DFT-LDA predicts that the (11-20) MgNiO<sub>2</sub> surface in R-3m, no. 166 (4.5 Å film) has a calculated band-gap energy of 0.0 eV.

PBE+D3 gives the (11-20) Al<sub>4</sub>BiAs<sub>2</sub>Sb surface in R3m, no. 160 (6.4 Å film) a calculated band-gap energy of 0.0 eV.

r2SCAN meta-GGA gives the (100) AgCuAl surface in I4mm, no. 107 (4.7 Å film) (remark: doubtful) a density of states N(E) averaged over approximately E<sub>F</sub> ± 0.2 eV of 0.326 states/eV per atom.

DFT (PBEsol) predicts that a (110) film of LiI (about 10 Å thick, with Na for the outermost Li) has an IP of 5.1 eV.

DFT (PBEsol) gives the (11-20) Cd<sub>2</sub>AsI surface in R3m, no. 160 (6.7 Å film) an IP of 5.3 eV.

DFT (PBE) gives a free-standing 2D crystal of 1T-HfSe<sub>2</sub> in P-3m1, no. 164 (4 layers) an E<sub>vac</sub> − E<sub>CBM</sub> of 5.1 eV.

PET-OMat-S (machine-learned potential) gives the (10-10) Pd<sub>5</sub>Ni surface in P-3m1, no. 164 (7.2 Å film) a γ<sub>surf</sub> of 1.5 J m-2.

PET-MAD-S 1.6 (machine-learned potential) gives the (11-20) ordered ScTa<sub>0.5</sub>Nb<sub>0.5</sub>N<sub>2</sub> surface in P-6m2, no. 187 (7.7 Å film) a γ<sub>surf</sub> of 3.1 J m-2.

revPBE predicts that the (001) surface of rock-salt MgSe in Fm-3m (10.9 Å film) has a γ<sub>surf</sub> of 0.2 J m-2.

WC predicts that a free-standing 2D crystal of BN in Fmm2, no. 42 (1 layer) has an IP of 6.0 eV.

Stillinger-Weber (force field) predicts that ordered CdSe<sub>0.25</sub>S<sub>0.5</sub>Te<sub>0.25</sub> in Pm, no. 6 has a cell volume per atom of 28 Å³ per atom.

r2SCAN meta-GGA gives the (001) alpha-cristobalite GeO<sub>2</sub> surface (10.8 Å film) a γ<sub>surf</sub> of 1.7 J m-2.

PBE+D3(BJ) predicts that Ta<sub>2</sub>PdS<sub>6</sub> in C2/m, no. 12 has a cell volume per atom of 19 Å³ per atom. Measurements on Ta2PdS6 (C2/m) find a volume of 19.25 Å³/atom (diffraction).

DFT (PBE) gives an arsenic-for-silicon substitution in ordered TiSi<sub>0.5</sub>Ge<sub>0.5</sub> in C2/m, no. 12 (25% As) a density of states N(E) averaged over approximately E<sub>F</sub> ± 0.4 eV of 0.616 states/eV per atom.

DFT (PBE) predicts that B2 FeCo in Pm-3m has a cell volume per atom of 12 Å³ per atom. As measured, it has a volume of 11.66 Å³/atom (diffraction).

DFT (PBE) gives a nitrogen-for-oxygen substitution (next to 1 Nb, 1 Pb and 1 Sc) in ScPb<sub>2</sub>NbO<sub>6</sub> in Amm2, no. 38 (8.33% N) a calculated largest gap near E<sub>F</sub> of 2.136 eV and a calculated HOMO-LUMO energy gap ΔE<sub>HL</sub> of 0.000 eV. As measured, undoped ScPb2NbO6 (alloy, Pm-3m) has a band gap of 3.2 eV (optical absorption edge).

DFT (PBEsol) predicts that neutral interstitial oxygen in Zr<sub>2</sub>N in P4<sub>2</sub>/mnm, no. 136 (24-atom cell) has a maximum atomic displacement in the host lattice of 0.209 Å.

DFT (PBE) gives the (110) rock-salt InN surface (6.6 Å film) a γ<sub>surf</sub> of 1.4 J m-2.

DFT (PBEsol) predicts that the (110) Heusler VCo<sub>2</sub>Sn surface (4.2 Å film) has a work function φ of 4.7 eV.

DFT-LDA gives the (11-20) surface of Ga2Al2As3Sb in R3m (8.3 Å film) an IP of 5.1 eV.

PET-OMat-S+D3(BJ) (machine-learned potential) predicts that an indium-for-molybdenum substitution in ordered W<sub>0.5</sub>Mo<sub>0.5</sub>S<sub>2</sub> in P-6m2, no. 187 (1 in 4) has a substitution energy of 4.8 eV.

DFT (PBE) predicts that a (110) film of GaP (about 10 Å thick) has an IP of 5.3 eV.

PBE+D4 predicts that a sheet of tolbachite (CuCl2) in C2/m (3 layers) has an IP of 7.0 eV.

DFT-LDA predicts that the (110) surface of Ru in Fm-3m (13.2 Å film) has a work function φ of 4.7 eV. Experimentally, Ru (hcp, P63/mmc) has a work function of 4.71 eV (298 K).

rSCAN predicts that the (001) surface of β-MoGe2 in I4/mmm (16.4 Å film) has a density of states N(E) averaged over approximately E<sub>F</sub> ± 0.2 eV of 0.372 states/eV per atom.

r2SCAN meta-GGA predicts that a lead-for-yttrium substitution in YInGa<sub>2</sub>N<sub>4</sub> in I-4, no. 82 (1 in 4) has a substitution energy of 5.1 eV.

DFT (PBEsol) predicts that the (001) Co<sub>3</sub>NiSi<sub>4</sub> surface in P2<sub>1</sub>, no. 4 (8.9 Å film) has a calculated band-gap energy of 0.0 eV.

AM05 predicts that the (111) fluorite-type PtSn<sub>2</sub> surface (3.7 Å film) (remark: doubtful: it includes the strain energy of another functional's geometry) has a γ<sub>surf</sub> of 0.7 J m-2.

DFT (PBE) predicts that the (100) surface of Pt2GeSi in Pmn21 (5.5 Å film) has an average nearest-neighbor distance of 2.427 Å, a slab thickness d between the centres of the outermost atoms of 3.831 Å and a minimum nearest-neighbour distance of 2.387 Å.

rSCAN gives SnPtSSe<sub>3</sub> in P3m1, no. 156 a density of states N(E) averaged over approximately E<sub>F</sub> ± 0.4 eV of 0.138 states/eV per atom.

DFT-LDA predicts that the (11-20) GeC<sub>5</sub> surface in P3m1, no. 156 (8.3 Å film) has an E<sub>vac</sub> − E<sub>CBM</sub> of 4.3 eV.

DFT (PBE) predicts that a neutral Mn vacancy in MnGeO3 in R3c (40-atom cell) has a total spin magnetic moment of the cell of 2.926 μB and a largest local spin magnetic moment μ<sub>spin</sub> of 3.937 μB.